Computed values

* hexagonal close-packed Os: HSEsol elastic stiffness coefficient c$_{33}$ 999 GPa, elastic stiffness coefficient c$_{44}$ 314 GPa, elastic stiffness coefficient c$_{66}$ 306 GPa; vs measured: C33 = 819.9 GPa (single crystal, 300 K), C44 = 259.2 GPa (single crystal, 300 K), C66 = 268 GPa (single crystal)
* cubic RuSe$_2$: rVV10 atomic volume 18.8 Å^3/atom; vs measured: volume = 17.41 Å³/atom (diffraction)
* Na$_6$Si$_3$OS$_8$ (P2$_1$/c): HSE06+D3 calculated min. direct gap 4.86 eV
* LiN$_3$ (C2/m): r2SCAN+D3 elastic stiffness coefficient c$_{33}$ 156 GPa, elastic stiffness coefficient c$_{44}$ 4.9 GPa, elastic stiffness coefficient c$_{66}$ 24.2 GPa